DFT results

Hf3Ti2N5 (space group C2/m) was studied in PBE, where its shortest distance from Hf to its first shell of neighbours equals 2.205 Å and its longest distance from Hf to its first shell of neighbours equals 2.266 Å.
Within PBEsol, AlAs<sub>4</sub>GaIn<sub>4</sub>Sb<sub>2</sub> (space group P3m1) (uniaxial [1-100] strain of -1.6%) is found to have a volume of 28 Å³/atom.
Within PET-MAD-S 1.6 (machine-learned potential), NbGe<sub>2</sub> (niobium digermanide) (space group I4/mmm) is found to have a volume of 16 Å³/atom.
Within PBEsol, Cr<sub>3</sub>PSn (space group P-42<sub>1</sub>m) (remark: doubtful) is found to have an energy of formation of 0.1 eV/atom.
Within rev-vdW-DF2, IPW<sub>4</sub> (space group P4mm) is found to have a density of 13.60 g/cm³, a lattice constant a of 3.213 Å and a mean distance from the W site to its first shell of neighbours of 2.826 Å.
In the lab, Co2SnTi (Fm-3m) at ambient pressure shows an ordered moment of 1.03 μB (for Co, Moment per Co). Within PBE, Heusler Co<sub>2</sub>SnTi (at p = 3 GPa) is found to have a mean Fermi velocity of 3.319 10⁵ m/s, a largest spin moment on one atom of 1.040 μB, a Drude plasma energy (mean over directions) of 2.704 eV and a resistivity times mean free path, ρλ (mean over directions) of 26.70 10⁻¹⁶ Ω m².
Within PBEsol, BaNi2As2 (space group C2/m) (-1.6% biaxial strain in the (001) plane) is found to have a lattice constant a of 11.82 Å, a lattice constant b of 4.045 Å, a lattice constant c of 4.188 Å, a density of 7.104 g/cm³, a mean distance to the nearest neighbour of 2.518 Å and a shortest distance from Ni to its first shell of neighbours of 2.315 Å.
Within PBE, FeNiO<sub>2</sub> (space group P3m1) (biaxially strained by -1.2% in the (0001) plane) is found to have a largest spin moment on one atom of 3.628 μB and a mean in-plane stress, positive in tension of -3.274 GPa.
Within PET-OMAD-S (machine-learned potential), ordered Ta<sub>1.5</sub>Nb<sub>1.5</sub>Ga (space group Pmm2) (uniaxial [100] strain of -2%) is found to have a volume of 17 Å³/atom.
Within PBE, B2 MgY is found to have a density of states within about 0.2 eV of the Fermi level of 1.229 states/eV per atom and a mean Fermi velocity of 3.330 10⁵ m/s.
When Ge (Fd-3m) is measured, the volume is 22.63 Å³/atom (298 K, diffraction). Ge (germanium) (space group Ia-3) was studied in PET-OMat-S (machine-learned potential), where its volume equals 22 Å³/atom.
Within PBE+D3(BJ), ordered W<sub>0.25</sub>Mo<sub>0.75</sub>S<sub>2</sub> (space group P-6m2) (ε<sub>biax</sub> = +2% in the (0001) plane, all other strains zero) is found to have a hole mass (harmonic mean over directions) of 0.658 m_e, an energy relative to the unstrained cell of 11.60 meV/atom and a mean in-plane stress, positive in tension of 5.397 GPa.
ordered Cu<sub>2</sub>Sb<sub>0.5</sub>As<sub>0.5</sub> (space group P4mm) was studied in PBE+D3(BJ) (remark: doubtful: it includes the strain energy of another functional's geometry), where its energy of formation equals 0.0 eV/atom.
Within PBE, Ba<sub>2</sub>BiCu<sub>2</sub>LaO<sub>7</sub> (space group Pmm2) is found to have an energy of formation of -1.9 eV/atom.
Within TPSS, an atomically thin sheet of SnS<sub>2</sub> (tin disulfide) (ε<sub>biax</sub> = +1% in plane) is found to have an electron affinity of 5.2 eV.
Within revTPSS, Fe<sub>3</sub>MnNiPt<sub>3</sub> (space group P2/m) is found to have a density of states within about 0.2 eV of the Fermi level of 0.631 states/eV per atom, a spin polarisation near the Fermi level of -30.44 % and a largest spin moment on one atom of 3.475 μB.